Computed values

When LiO (P42/mmc) is calculated with PET-OMAD-S (machine-learned potential), the average volume per atom is 10.6 Å3/atom. As measured, LiO (P63/mmc) has a volume of 8.37 Å³/atom (diffraction).
When PtNiGeSi (Pm) (at 10 GPa) is calculated with optB88-vdW, the average volume per atom is 14.0 Å3/atom.
When GeO2 (I41/amd) is calculated with PBE, the average volume per atom is 10.9 Å3/atom. Measurements on GeO2 (P42/mnm) find a volume of 9.22 Å³/atom (diffraction).
When WMo₃ (No. 51) is calculated with PBEsol, the average volume per atom is 15.5 Å3/atom.
When MnFe3Ni12 (P4/mmm) (-1.6% biaxial strain in the (001) plane) is calculated with MEAM (force field), the average volume per atom is 11.1 Å3/atom.
When HfNi12Ga3 (P4/mmm) is calculated with r2SCAN (remark: doubtful), the average volume per atom is 11.5 Å3/atom.
When B₃V₃N₈ (No. 6) is calculated with PET-OMat-S+D3(BJ) (machine-learned potential), the average volume per atom is 9.6 Å3/atom.
We ran PBE on A15 V₃Co and found that its average volume per atom is 12.6 Å3/atom.
When Ba₃B₂As₄ (No. 19) is calculated with PET-OMat-S (machine-learned potential), the average volume per atom is 32.6 Å3/atom.
When CeGa2Al2 (I4/mmm) is calculated with PBE, the average volume per atom is 19.8 Å3/atom.
We ran PBEsol on LaFeSi (No. 129) (-1% uniaxial strain along [110]) and found that its average volume per atom is 19.1 Å3/atom.
When SnSi₃ (No. 115) (+3% biaxial strain in the (001) plane) is calculated with LDA, the average volume per atom is 23.5 Å3/atom.
We ran SevenNet-l3i5 (machine-learned potential) on wolframite-type NiWO₄ (+2% uniaxial strain along [100]) (remark: not the ground state) and found that its average volume per atom is 11.3 Å3/atom. Experimentally, unstrained NiWO4 (P2/c) has a volume of 10.65 Å³/atom (diffraction).
When Mg₂Cd₃O₅ (No. 119) is calculated with SevenNet-0 (machine-learned potential), the average volume per atom is 15.0 Å3/atom.
We ran Stillinger-Weber (force field) on HgZnS₂ (No. 186) and found that its average volume per atom is 22.3 Å3/atom.
When GdBi₂O₄I (No. 123) is calculated with PET-OMat-S (machine-learned potential), the average volume per atom is 19.3 Å3/atom. When it is measured, the volume is 18.45 Å³/atom (diffraction).
We ran PBE+U on Sr₃Mn₂MoO₉ (No. 194) and found that its average volume per atom is 13.0 Å3/atom.
When WMoNi₂ (No. 25) is calculated with PET-OMat-S (machine-learned potential), the average volume per atom is 13.2 Å3/atom.
We ran PET-OMat-S (machine-learned potential) on NaPb₅ (No. 113) and found that its average volume per atom is 34.7 Å3/atom.
When β-Ga2O3 (C2/m) is calculated with MACE-MPA-0 (machine-learned potential), the average volume per atom is 10.9 Å3/atom. Experiment gives Ga2O3 (C2/m) a volume of 10.44 Å³/atom (273 K, diffraction).
When RuFe₅Pt₂ (No. 65) is calculated with MACE-MPA-0 (machine-learned potential), the average volume per atom is 13.3 Å3/atom.
We ran SevenNet-0 (machine-learned potential) on IrSi (No. 198) and found that its average volume per atom is 13.7 Å3/atom. In experiments on IrSi (Pnma), the volume is 13.99 Å³/atom (diffraction).
When GaB₃N₂P₂ (No. 160) is calculated with GFN1-xTB (tight binding), the average volume per atom is 10.7 Å3/atom.
When beta-GaN is calculated with PBEsol, the average volume per atom is 11.4 Å3/atom. In experiments on GaN (P63mc), the volume is 11.52 Å³/atom (diffraction).